Q: What does RPBE on rescaled PBEsol geometries give for the (7 5 -1) face of copper (Cu) in Fm-3m (miscut from (110), without reconstruction) (remark: not checked against measurements)?
A: The surface formation energy is 1.34 J/m2.

Task: estimate the LAK result for F on O's site in a stack of amorphous HfO2 between Pt(111) electrodes (in a-HfO2, 9.0 Å from the outermost atomic plane of the electrode at interface 1, coordinated by 4 Hf, 9.9×10¹³ cm⁻²) (remark: one site in one model; run without spin).
Answer: number of electrons donated to the metal gate by the defect, Bader partitioning 0.48 and Bader charge of the F atom -0.83 e

Task: estimate the HISS result for an Ir-on-Ga substitution (Ir_Ga) in alpha-gallium nitride (net magnetization 0 μB (q = +2), 1 μB (q = +1)) (remark: from an extrapolated curve; such barriers missed their lab check, and real ones can be far lower).
Answer: ΔEb for electron capture, q = +2 (classical, from potential energy curves along the configuration coordinate) 1.09 eV

Q: What does harmonic transition-state theory on RPBE//rev-vdW-DF2 give for the reaction O2* → 2 O* on Rh(111) precovered with 11.9 O per nm² (1.01 nm² cell)?
A: The common logarithm of the rate constant of the back reaction in s⁻¹ per site, at 300 °C and unit coverages is -2.6.

Task: estimate the RPBE//rev-vdW-DF2 result for the reaction RuCp2* → Ru(cyclo[CCHCHCHCH])(Cp)* + H* on Al-terminated RuAl(100) precovered with 5.0 C2H5 per nm² (cell cross-section 1.61 nm^2).
Answer: transition-state energy referenced to the vapour-phase reactant 3.78 eV and change in transition-state energy from the clean surface, with both energies relative to the gas 2.34 eV

Q: What does transition-state theory on rev-vdW-DF2//r2SCAN+rVV10 give for the reaction [C4H10O3Si]H* + Hf(NMe2)4 → [C4H10O3Si]Hf(NMe2)3* + HNMe2 (Hf(NMe2)4 = tetrakis(dimethylamido)hafnium) at a full inhibitor layer of butyltrihydroxysilane (bound by Si(nBu)(OH)3 + NH2* → SiC4H11O3* + NH3; 3.4 per nm²) on amorphous Si3N4 surface with 4.3 NH2 nm⁻² and 4.3 NH nm⁻² (in-plane cell area 1.16 nm², pressure of the gas 10 Pa) (remark: not checked against measurements; its edge-sharing tetrahedra may be unusually reactive; one patch of a glass that a learned potential made; the slab has a lower form; with estimated vibrations)?
A: The activation energy for reaction out of the adsorbed state from the Arrhenius equation at 250 °C is 0.67 eV, the common logarithm of the forward reaction rate coefficient (per second, from the adsorbed state) at 250 °C is 2.0, the log kb (base 10, backward reaction, s⁻¹) at 250 °C is 4.9 and the log10 of the fraction of impinging molecules that react at 250 °C is -11.8.

Task: estimate the r2SCAN result for an O atom (bonded to 3 Ga at 1.83 to 1.92 Å) in non-crystalline Ga-Zn oxide of metal composition Ga:Zn = 5:1 (pristine structure from quench run 2) (remark: such values missed their lab check; a learned potential made the glass).
Answer: ¹⁷O quadrupolar coupling constant C_Q 6.12 MHz and asymmetry ηQ of the quadrupole coupling tensor 0.31

Q: What does transition-state theory on optB88-vdW//r2SCAN+rVV10 give for the reaction [C4H10O3P]* + Ru(dmbd)(CO)3 → [C4H10O3P]Ru(dmbd)(CO)2* + CO (Ru(dmbd)(CO)3 = tricarbonyl(2,3-dimethylbutadiene)ruthenium) at a full inhibitor layer of butylphosphonic acid (bound by BuPO3H2 + OH* → PC4H10O3* + H2O; 3.4 per nm²), less one molecule per cell, on a-SiO2 (4.1 OH/nm²) (in-plane cell area 1.45 nm², pressure of the gas 10 Pa) (remark: not checked against measurements; a higher saddle may lie on the way; an unconfirmed saddle; one patch of a glass that a learned potential made; the reference layer relaxed to a lower form; the slab has a lower form; with estimated vibrations)?
A: The activation energy for reaction out of the adsorbed state from the Arrhenius equation at 250 °C is 1.78 eV, the common logarithm of the forward reaction rate coefficient (per second, from the adsorbed state) at 250 °C is -3.5, the log kb (base 10, backward reaction, s⁻¹) at 250 °C is 10.5 and the log10 of the fraction of impinging molecules that react at 250 °C is -12.1.

Q: What does HSE06 ΔSCF on r2SCAN+rVV10 geometries give for a surface Zn atom (bonded to 3 O, and to O of the adsorbate; 1.0 Å below the adsorbate-free surface's top heavy atom) beside reacted CO2 (turned into CHO3 (with OH from the slab, on In and Zn)) on a-InGaZnO4 (6.9 OH/nm²) (surface coverage 0.86 nm⁻²) (remark: its lab check passed, but had no case like this; one small patch, and a learned potential made the glass; the surface is metastable, as it has a lower form; its calibration, in a metal, may not carry over; other products may be lower)?
A: The Zn 2p3/2 core ionization energy (relative to the vacuum level of the surface with no adsorbate, calibrated using one experimental peak) is 1026.92 eV.

Q: What does HSE06 on r2SCAN+rVV10 geometries give for a free-standing (101) film of 6 cation layers cut from rutile (P42/mnm) TiO2 (at -2% biaxial strain, bare) (remark: this method missed its lab check; the k-mesh can miss a band edge)?
A: The bulk-referenced ionization potential (average of the two surfaces) is 7.68 eV.

Task: estimate the r2SCAN+rVV10 result for a (001)-oriented SrRuO3/P4mm-BaTiO3/SrRuO3 heterostructure with SrO-terminated electrodes under short-circuit boundary conditions (abrupt interfaces, cubic perovskite SrRuO3 strained to match a single-domain, TiO2-terminated film of 17 cation planes, biaxial film strain -0.6%) (remark: not checked against measurements).
Answer: thickness-direction zero-field polarization of the structure midway through the film 25.9 μC/cm2, out-of-plane strain εzz in the middle of the film (vs. bulk at the same in-plane lattice constants) -1.1 % and average out-of-plane polar displacement of cations relative to anions in the bulk 0.15 angstrom

Task: estimate the r2SCAN+rVV10//rev-vdW-DF2 result for a (100)-oriented surface of nickel monoaluminide (NiAl) in Pm-3m (outer planes as cut: Al/Ni/Al/Ni at depths of 0.0/1.4/2.9/4.3 Å) (remark: not checked against measurements).
Answer: work function 4.05 eV
In experiments on NiAl (CsCl structure (B2), Pm-3m), the work function is 4.81 eV ((110) face, photoemission low-energy cutoff).

Q: What does RPBE//r2SCAN+rVV10 give for the reaction OH* + Hacac → acac* + H2O (Hacac = acetylacetone (enol)) on disordered RuO2 on Ru(0001) with an OH density of 3.8 nm⁻² (ruthenium native-oxide model) (simulation cell cross-section 1.57 nm²) (remark: r2SCAN+rVV10 missed its lab check on barriers; an unconfirmed saddle; its electronic state is in doubt; one patch of a glass that a learned potential made)?
A: The reaction barrier from the adsorbed state is 0.40 eV and the TS energy relative to separated reactants is 1.06 eV.

Task: estimate the PBEsol result for perovskite SrTiO3 with 4 Sr replaced by Y and 4 Ti by Al in a supercell of 8 formula units (single quasirandom configuration, fully relaxed at zero pressure) (remark: not checked against measurements).
Answer: energy with respect to 0.5 SrTiO3 + 0.5 YAlO3 in their perovskite phases 200.7 meV per formula unit

Q: What does rev-vdW-DF2 give for an ordered monolayer of the phosphonic acid C18H39O3P (R-PO(OH)2 → RPO3* + H2, R = octadecyl) on bare W(110) (4.04 molecules per nm², 2 per cell) (remark: this kind of calculation missed its lab check; such changes were mostly too negative)?
A: The work-function modification Δϕ due to the coating is -1.73 eV.

Q: What does HSE06 on r2SCAN+rVV10 geometries give for sphalerite-structure Al0.67Sc0.33N:(Ca,Si) with 4.17 at.% Ca and 4.17 at.% Si relative to all cations (cell and ions relaxed to zero stress, single Al28Sc16Si2Ca2N48 SQS cell) (remark: this method missed its lab check)?
A: The calculated bandgap (counting any defect levels) is 3.52 eV.